Simulation summary

With r2SCANh, we obtain for LiCuS (Cmme) a calculated energy band gap of 2.1 eV. In the lab, LiCuS (phase not stated) shows an optical gap of 2.5 eV (forbidden direct transition assumed, sputtered film, optical transmission and reflection).
Calculations on Na3Cd2IrO6 (C2/m) with HSE06 yield a calculated min. direct gap of 1.30 eV.
Calculations on Pb6Ge4Te5S5 (R3m) with PBE yield a ΔHf of -0.3 eV/atom.
Calculations on HfMnSb (P63/mmc) with r2SCAN yield a magnetization M of 1.0 μB per atom.
Calculations on YV4Fe8 (I4/mmm) with r2SCAN yield a mean atomic volume of 14 Å³ per atom.
With PBEsol, harmonic, we obtain for cubic double perovskite BYNO a lowest zone-centre optic phonon wavenumber calculated with PBEsol (negative when imaginary) of -102 cm-1, a highest Γ-point phonon frequency without LO-TO splitting (PBEsol) of 805 cm-1, a min ωph(q) over cell-doubling q (PBEsol, < 0 if imaginary) of -67 cm-1, a largest imaginary phonon frequency from PBEsol (shown as negative, 0 if none) of -102 cm-1, a maximum lattice vibrational frequency at the PBEsol level of 805 cm-1 and an octahedral tilt mode frequency (PBEsol, negative if imaginary) of -102 cm-1. When it is measured, the highest zone-centre phonon is 806 cm⁻¹ (powder, Raman).
With r2SCAN, we obtain for SrRu2B2 (Fddd) a bulk modulus B of 153 GPa.
With HSEsol, we obtain for LiNbI2Br4 (C2/m) a calculated energy band gap of 1.8 eV.
With r2SCAN, we obtain for CaAl2O4 (C2/c) a ΔHf of -3.3 eV/atom. Experiment gives CaAl2O4 (amorphous) a formation enthalpy of -545 kcal/mol (298 K, glass).
Calculations on Ag3V2F14 (C2/m) with r2SCAN+U yield a calculated energy band gap of 0.0 eV.
With r2SCAN, we obtain for Ba8Ta3V3O23 (R3m) a calculated density of 6.59 g/cc, a formation energy ΔEcp relative to the most competing phases of 17 meV atom⁻¹ and an E_coh per atom of 6.42 eV/atom.
With r2SCAN, we obtain for CaEu2(PO4)2 (R-3m) a calculated density of 5.52 g/cc and an E_coh per atom of 5.86 eV/atom.
Calculations on Ba4O(IO6)(OH) (Amm2) with GW (G₀W₀@HSE06) yield a calculated energy band gap of 3.5 eV.
With HSE06, we obtain for rhombohedral cesium germanium trichloride a calculated min. direct gap of 2.81 eV.
Calculations on hafnium tetrabromide (P2/c) with r2SCAN+rVV10 yield a mean atomic volume of 32 Å³ per atom.
Calculations on LiBaPdSi (P4/nmm) with r2SCAN yield a calculated density of 4.07 g/cc, an E_coh per atom of 3.55 eV/atom and a DOS at the Fermi level of 0.61 per eV per atom.
Calculations on La2NiZn5 (P21/m) with PBE yield a modulus of rigidity (G) of 23.9 GPa and a modulus of elasticity of 64 GPa.
With r2SCAN+D4, we obtain for arsenic(III) oxide (P-1) a ΔHf of -1.3 eV/atom. Measurements on As2O3 (monoclinic (claudetite), P21/c) find a formation enthalpy of -654.8 kJ/mol (298 K).
Calculations on KZn4SbAs2 (R-3m) with PBE yield a calculated density of 4.91 g/cc, a formation energy ΔEcp relative to the most competing phases of 4 meV atom⁻¹, an E_coh per atom of 1.99 eV/atom and a DOS at the Fermi level of 0.122 per eV per atom.
With HSE06, we obtain for SrNiO3 (Pnma) a calculated energy band gap of 3.3 eV.
Calculations on Hg3Ga4Se9 (C2) with an optimally tuned hybrid with spin-orbit coupling yield a calculated energy band gap of 1.7 eV.
Calculations on Ba3Mn4As2P4 (Pmm2) with r2SCAN yield a magnetization M of 0.0 μB per atom.
Calculations on thallium hexafluoroantimonate (R-3m) with r2SCAN yield a mean atomic volume of 17 Å³ per atom.
With r2SCAN, we obtain for PrNi3O6 (C2) (remark: 4f levels left out) a calculated min. direct gap of 0.66 eV.